Simulation summary

Calculations on Al₂N₆Sc₃Y (Pmm2) with PET-MAD-S 1.6+D3(BJ) (machine-learned potential) yield a volume of 10.8 Å³ per atom.

Calculations on Ga₃N₇Sc₄ (Cm) with PBEsol yield a hole mass (harmonic mean over directions) of 0.451 m_e.

Calculations on AgAl₃Ni₂ (P2/m) with LDA yield a volume of 12.8 Å³ per atom.

Calculations on a two-dimensional crystal of GeSe (biaxially strained in plane by +1%) with HSEsol yield a theoretical smallest direct gap of 1.317 eV.

Calculations on AuIn₂Ni₃ (I4mm) with PBE (remark: doubtful: it includes the strain energy of another functional's geometry) yield a formation energy of -0.03 eV per atom.

With PBEsol, we obtain for O₆PbRu₂Sr (I4̄2m) (+0.5% (110) biaxial strain) a density of states within about 0.2 eV of the Fermi level of 0.539 states/eV per atom, a spin polarisation near the Fermi level of -23.67 %, a largest spin moment on one atom of 0.829 μB, an energy relative to the unstrained cell of 0.556 meV/atom and a mean in-plane stress, positive in tension of 1.660 GPa.

Calculations on AuGd₂Sn₄ (P4̄m2) (uniaxial [100] strain of +2.4%) with PBEsol yield a volume of 25.6 Å³ per atom.

Calculations on KLaRuO4 (I4mm) (+4.5% biaxial strain in the (001) plane, other dimensions held) with revPBE yield a density of states at the Fermi level of 0.968 states/eV per atom, an energy relative to the unstrained cell of 46.40 meV/atom and a mean in-plane stress, positive in tension of 9.824 GPa.

With PBE, we obtain for AgAl₃Cu₂O₆ (C2/m) a hole mass (harmonic mean over directions) of 1.432 m_e.

With SCAN, we obtain for WMo2Pt6 (C2/m) (-2.4% uniaxial strain along [001]) a density of states within about 0.2 eV of the Fermi level of 0.524 states/eV per atom.

Calculations on Mn2FeNi (P4/mmm) with PBE+rVV10L yield a volume of 11.7 Å³ per atom.

With rev-vdW-DF2, we obtain for As₄Ca₃Cl₄P₂ (P3m1) a formation energy of -0.81 eV per atom.

With r²SCAN, we obtain for FeMn₃NiPd₃ (Imm2) (remark: not the ground state) a density of states within about 0.2 eV of the Fermi level of 0.479 states/eV per atom, a spin polarisation near the Fermi level of -42.75 % and a largest spin moment on one atom of 3.943 μB.

With PBEsol, we obtain for BGe₂Nb (R3m) a volume of 15.0 Å³ per atom.

With PBEsol, we obtain for LuO₇ScSi₂ (C2) an electron effective mass of 2.13 electron masses.

As measured, unstrained MnO3Ti (trigonal, R-3) has an ordered moment of 4.55 μB (for Mn, 4.2 K). With PBE, we obtain for pyrophanite (MnO₃Ti) (R3̄) (-4.5% (0001) biaxial strain) a largest spin moment on one atom of 3.708 μB.

With rev-vdW-DF2, we obtain for ScGaSe2Te (R3m) a formation energy of -0.93 eV per atom.

Calculations on In3GaBi4 (P-43m) with PBEsol yield a density of states within about 0.2 eV of the Fermi level of 0.104 states/eV per atom.

In the lab, GaN (P63mc) at ambient pressure shows a volume of 11.52 Å³/atom (diffraction). Calculations on wurtzite GaN (P63mc) (at 9 GPa) with PET-OMat-S (machine-learned potential) yield a volume of 11.2 Å³ per atom.

With LDA, we obtain for BiKO₆Sn₂ (Amm2) (uniaxial [010] strain of -2%) an electron effective mass of 0.29 electron masses.

With PBEsol, we obtain for TiCoSi (P-62m) (-3% biaxial strain in the (0001) plane) a lattice constant a of 5.785 Å, a lattice constant c of 3.790 Å, a density of 6.116 g/cm³, a mean distance to the nearest neighbour of 2.357 Å, a shortest distance from Co to its first shell of neighbours of 2.244 Å and a longest distance from Co to its first shell of neighbours of 2.928 Å.

Calculations on Ba2VNbO6 (P4/mmm) (+1.5% uniaxial strain along [001]) with MS2 yield a density of states within about 0.2 eV of the Fermi level of 0.228 states/eV per atom and a spin polarisation near the Fermi level of 82.30 %.

Measurements on Cl2Sr (Fm-3m) find a shear modulus of 16.1 GPa (fluorite), a C11 of 68 GPa (fluorite, single crystal, 300 K, ultrasonic), a C12 of 16 GPa (fluorite, single crystal, 300 K, ultrasonic) and a C44 of 9.72 GPa (195 K, ultrasonic pulse echo). With PW91, we obtain for cubic Cl₂Sr a shear modulus (Hill average) of 13.93 GPa, a Young's modulus (Hill average) of 37.06 GPa, an elastic constant C11 of 68.74 GPa, an elastic constant C12 of 20.21 GPa and an elastic constant C44 of 9.44 GPa.

With PBEsol, we obtain for a sheet of GeSb2SeTe3 (remark: doubtful: the gap is so narrow that the bands may be inverted) an electron effective mass of 0.09 electron masses.